Simulation summary

MgGeO3 [P21/m] by r²SCAN+D3(BJ) => calculated E_g^dir 3.996 eV [experimental value: MgGeO3 (Pbca): optical gap = 5.68 eV (polycrystal, 295 K, diffuse reflectance)]
MoNbS2Se2 [P-6m2] by DFT (PBEsol) (remark: doubtful: it includes the strain energy of another functional's geometry) => E_f -0.92 eV/atom
lanthanum rhodium phosphide (LaRhP) [P-6m2] by DFT (PBEsol) => E_f -1.25 eV/atom
potassium barium titanium oxide (KBaTi2O6) [Pmm2] by MACE-MPA-0 (machine-learned potential) (remark: without LO-TO splitting) => highest phonon wavenumber at q = 0 (without LO–TO splitting) 552 cm⁻¹
Ca-Mg-Ga compound Ca2MgGa3 [R-3m] by r²SCAN+D3(BJ)-ATM => E_f -0.45 eV/atom
potassium indium chloride (KInCl4) [I-4] by DFT (PBEsol) => calculated electronic band gap 3.62 eV
niobium tin sulfide (Nb3SnS8) [P-3m1] by r²SCAN+D3(BJ) => volume per atom 20.9 Å^3/atom
titanium niobium oxide (TiNbO4) [Cmmm] by DFT-LDA => volume per atom 10.8 Å^3/atom
Ba3As2O8 [R-3m], on the lattice of Ba3Ta2O8 by DFT (PBEsol) (remark: without LO-TO splitting) => highest phonon wavenumber at q = 0 (without LO–TO splitting) 796 cm⁻¹
Li2Hg2TeSe [C2/m] by r²SCAN+SOC => volume per atom 26.5 Å^3/atom
lithium niobium oxide (Li3NbO4) [I4/mmm], +1.5% (110) biaxial strain by DFT (PBEsol) => energy relative to the unstrained structure 2.813 meV atom⁻¹, mean in-plane stress σ_∥ (positive = tensile) 3.323 GPa
B2CSe [I-42d] by SevenNet-l3i5 (machine-learned potential) => Hill shear modulus 113.4 GPa, Young's modulus E in the Hill approximation 293.2 GPa, c11 356.4 GPa, c12 171.5 GPa, c13 183.3 GPa, c33 336.5 GPa
MgP4 [P21/c], at 7.5 GPa by r2SCAN meta-GGA => lowest zone-centre optic mode frequency (negative when imaginary) 136.5 cm⁻¹
InGa2AlO6 [R-3], +0.75% biaxial strain in the (0001) plane by r2SCAN meta-GGA => lowest zone-centre optic mode frequency (negative when imaginary) 116.6 cm⁻¹, mean high-frequency relative permittivity 3.762, polarization-averaged long-wavelength refractive index 1.940, double refraction (n_e − n_o) -0.163
copper silver aluminum oxide (CuAgAl2O4) [I-4] by DFT (PBEsol) (remark: doubtful: the cell and its end members may not have kept one structure) => ΔH_mix relative to AgAlO2 (I-42d) and CuAlO2 (I-42d) 23.09 meV atom⁻¹
Y6Ge2Te3Se [C2] by DFT-LDA (remark: doubtful: it includes the strain energy of another functional's geometry) => ΔH_mix relative to Y3GeTe2 (Immm) and Y3GeSe2 (Immm) 11.75 meV atom⁻¹
Ba2TlInBr5Cl [P1] by DFT (PBEsol) => harmonic average of the effective mass of holes over crystal directions 1.523 m_e, Hill shear modulus 3.37 GPa, Young's modulus E in the Hill approximation 9.40 GPa, Poisson's ratio (Voigt–Reuss–Hill average) 0.395, isotropic aggregate V_P 2.131 km/s
copper aluminum gallium oxide (CuAl4GaO8) [R3m] by DFT (PBEsol) => E_f -2.49 eV/atom
Ca-La-Zn-In compound CaLaZnIn [F-43m] by DFT (PBEsol) => volume per atom 26.8 Å^3/atom
Hg4SSeTe2 [P3m1] by M08-HX => calculated electronic band gap 1.84 eV
Mo-Ru-Ni compound Mo3Ru2Ni [P-6m2] by vdW-DF-cx => calculated electronic band gap 0.00 eV
Pb4GeCSn2 [R3m] by rev-vdW-DF2 => volume per atom 33.6 Å^3/atom
lutetium cobalt germanide (LuCo2Ge2) [I4/mmm] by r2SCAN meta-GGA => calculated electronic band gap 0.00 eV
Hf2NbCN [R3m] by SCAN (remark: doubtful: it includes the strain energy of another functional's geometry) => E_f -1.16 eV/atom
Sc-Ti-Co compound ScTiCo4 [F-43m] by r2SCAN meta-GGA => D(E) averaged from about 0.2 eV below to about 0.2 eV above E_F 1.052 states/eV per atom, intraband plasma frequency ω_p (isotropic average) 3.212 eV, direction-averaged resistivity scaling figure of merit (ρ_0λ) 10.99 10⁻¹⁶ Ω m²
Y-Au-Ga compound YAu2Ga2 [I4/mmm] by DFT (PBEsol) => D(E) averaged from about 0.2 eV below to about 0.2 eV above E_F 0.447 states/eV per atom, intraband plasma frequency ω_p (isotropic average) 5.927 eV, intraband plasma frequency ω_p (E ∥ ab) 6.456 eV, bare c-axis plasma frequency ω_p,c 4.694 eV, direction-averaged resistivity scaling figure of merit (ρ_0λ) 11.35 10⁻¹⁶ Ω m², in-plane ρλ product 9.678 10⁻¹⁶ Ω m²
BaHg2 [Imma] by r2SCAN meta-GGA => volume per atom 31.7 Å^3/atom
Lu2C3N6 [R32], +2.25% (10-10) biaxial strain by TASK => calculated electronic band gap 4.96 eV
magnesium tantalum oxide (Mg2TaO3) [C2/m] by PET-OMat-S (machine-learned potential) => maximum zone-centre vibrational frequency of the computational cell 520.9 cm⁻¹
Zn2SSe [P3m1], +0.75% [0001] uniaxial strain by DFT (PBEsol) => calculated E_g^dir 1.427 eV
barium hafnium sulfide (BaHfS3) [Cmmm] by DFT (PBEsol) (remark: doubtful) => electron effective mass m* 0.27 m_e
niobium phosphide (Nb3P2) [P4/mbm] by DFT (PBEsol) => volumetric mass density 7.505 g/cm^3, average nearest-neighbor distance ⟨d_NN⟩ 2.554 Å, a 6.668 Å, c lattice constant 3.390 Å, average distance from the P site to its first coordination shell 2.552 Å